MnO (manganous oxide) (I-4m2) by HSE06 -> V/N 13 A^3/atom; vs measured: MnO (Fm-3m): volume = 10.99 Å³/atom (diffraction)
antifluorite dimagnesium silicide by r2SCAN -> V/N 21 A^3/atom; vs measured: volume = 21.34 Å³/atom (diffraction)
BaInAlSi (barium indium aluminum silicide) (Ibca) by r2SCAN -> calculated density 4.79 g/cm^3, atomization energy per atom 3.56 eV atom⁻¹, N(E_F) 0.058 per eV per atom
Ba2CuCoN2 (barium copper cobalt nitride) (P42/mnm) by r2SCAN -> calculated energy band gap 0.0 eV